Computed values

Experiment gives ZrCl4 (P2/c) a = 6.361, b = 7.407, c = 6.256 Å (X-ray diffraction, on the paper's own axes) and a density of 2.8 g/cm³ (specific gravity). When monoclinic ZrCl₄ [P2/c] is calculated with r2SCAN+D3(BJ), the a is 6.311 Å, the b is 7.352 Å, the c is 6.220 Å, the ρ is 2.837 g/cc, the mean nearest-neighbour distance is 2.393 Å and the conventional-cell β is 109.1 °.

We ran DFT (PBEsol) on CdHgZnSe3 [P3m1] and found that its a is 4.202 Å, its c is 10.39 Å, its ρ is 6.431 g/cc, its mean nearest-neighbour distance is 2.546 Å and its average distance between Se and its 4 nearest neighbours is 2.584 Å.

When a 2D form of FeI₂ (2L, parallel, top-layer I over bottom-layer Fe) is calculated with rev-vdW-DF2, the a is 3.957 Å, the mean nearest-neighbour distance is 2.803 Å, the separation of the outermost nuclei along the surface normal is 10.02 Å and the centre-to-centre interlayer spacing is 6.773 Å.

We ran DFT (PBEsol) on hexagonal Fe₂SbTe [P-6m2] and found that its a is 3.967 Å, its c is 4.943 Å, its ρ is 8.898 g/cc, its mean nearest-neighbour distance is 2.534 Å and its average distance between Te and its 6 nearest neighbours is 2.601 Å.

When hexagonal Co₃Ir [P6₃/mmc] is calculated with DFT (PBE), the a is 5.136 Å, the c is 4.124 Å, the ρ is 13.01 g/cc, the mean nearest-neighbour distance is 2.524 Å and the average distance between Ir and its 12 nearest neighbours is 2.563 Å.

We ran DFT (PBE) on InAlO3 [R3c] and found that its a is 5.199 Å, its c is 13.52 Å, its ρ is 5.977 g/cc, its mean nearest-neighbour distance is 1.951 Å and its average distance between Al and its 6 nearest neighbours is 1.960 Å.

We ran PBE+D3(BJ) on a sheet of Sb2Se3 (two layers, parallel, Se over Sb) and found that its a is 4.005 Å, its mean nearest-neighbour distance is 2.831 Å, its separation of the outermost nuclei along the surface normal is 16.60 Å and its centre-to-centre interlayer spacing is 9.718 Å.

We ran PBE+D3(BJ) on a 2D form of BiSbSe₂Te (bilayer, one layer rotated by 180°, Se directly above Sb) and found that its a is 4.148 Å, its mean nearest-neighbour distance is 2.901 Å, its separation of the outermost nuclei along the surface normal is 17.06 Å and its centre-to-centre interlayer spacing is 9.822 Å.